DFT-PBEsol predicts that Li3N (P6/mmm) has an a-axis lattice constant of 3.609 angstrom, a unit-cell edge length c of 3.849 angstrom, a ρ$_{calc}$ of 1.332 g cm⁻³, a mean distance to the closest neighbouring atom of 2.004 angstrom, a min. N–1NN distance of 1.925 angstrom and a longest N–X distance (X = first-shell neighbor) of 2.084 angstrom. When it is measured, a = 3.648, c = 3.875 Å (293 K, powder X-ray diffraction) and the density is 1.28 g/cm³.
rev-vdW-DF2 gives ReTe2 (P63/mmc) an a-axis lattice constant of 3.679 angstrom, a unit-cell edge length c of 13.33 angstrom, a ρ$_{calc}$ of 9.387 g cm⁻³, a mean distance to the closest neighbouring atom of 2.702 angstrom and a smallest separation between any rhenium atom and another atom of 2.702 angstrom. Measurements on ReTe2 (orthorhombic, Pbca) find a density of 9.712 g/cm³ (X-ray density).
r²SCAN+D3(BJ) gives C$_2$H$_7$N$_3$O$_2$ (#2) (at 3 GPa) an a-axis lattice constant of 4.066 angstrom, a cell length b of 6.169 angstrom, a ρ$_{calc}$ of 1.793 g cm⁻³, a mean distance to the closest neighbouring atom of 1.124 angstrom, a min. N–1NN distance of 1.027 angstrom and a longest N–X distance (X = first-shell neighbor) of 1.446 angstrom. As measured, C2H7N3O2 (P-1) has a = 4.345, b = 6.295, c = 8.543 Å (single crystal, 293 K, single-crystal X-ray diffraction, on the paper's own axes).
HSE06+D3 predicts that C4H5BrClN3 (P-1) has an a-axis lattice constant of 5.905 angstrom, a cell length b of 7.340 angstrom, a unit-cell edge length c of 8.436 angstrom, a ρ$_{calc}$ of 2.031 g cm⁻³ and a mean distance to the closest neighbouring atom of 1.236 angstrom.
DFT (r2SCAN) predicts that Ga$_2$CdZn$_3$N$_2$O$_4$ (#1) (-1.5% uniaxial strain along [100]) has an a-axis lattice constant of 5.241 angstrom, a cell length b of 5.664 angstrom, a unit-cell edge length c of 5.721 angstrom, a ρ$_{calc}$ of 6.061 g cm⁻³, a mean distance to the closest neighbouring atom of 1.939 angstrom and a min. N–1NN distance of 1.876 angstrom.
r²SCAN+rVV10 predicts that Ni3GeTe2 (P63/mmc) has an a-axis lattice constant of 3.907 angstrom, a unit-cell edge length c of 16.42 angstrom, a ρ$_{calc}$ of 7.710 g cm⁻³ and a mean distance to the closest neighbouring atom of 2.466 angstrom. As measured, it has a = 3.911, c = 16.02 Å (hexagonal) and a density of 7.89 g/cm³ (hexagonal, X-ray density).
r²SCAN+D3(BJ) gives C$_4$Cl$_3$CoO$_4$Ge (#146) (at 1.5 GPa) an a-axis lattice constant of 9.487 angstrom, a unit-cell edge length c of 8.593 angstrom, a ρ$_{calc}$ of 2.603 g cm⁻³, a mean distance to the closest neighbouring atom of 1.499 angstrom, a min. Cl–1NN distance of 2.154 angstrom and a longest Cl–X distance (X = first-shell neighbor) of 2.154 angstrom.
r²SCAN+D3(BJ) predicts that SNF (#114) (at 2 GPa) has an a-axis lattice constant of 8.834 angstrom, a ρ$_{calc}$ of 2.784 g cm⁻³, a mean distance to the closest neighbouring atom of 1.573 angstrom, a min. N–1NN distance of 1.540 angstrom and a longest N–X distance (X = first-shell neighbor) of 1.643 angstrom. Measurements on SNF (P-421c) at ambient pressure find a = 9.193, c = 4.299 Å (single crystal, X-ray diffraction). Measurements on SNF (tetragonal, P-421c) at ambient pressure find a density of 2.326 g/cm³ (293 K).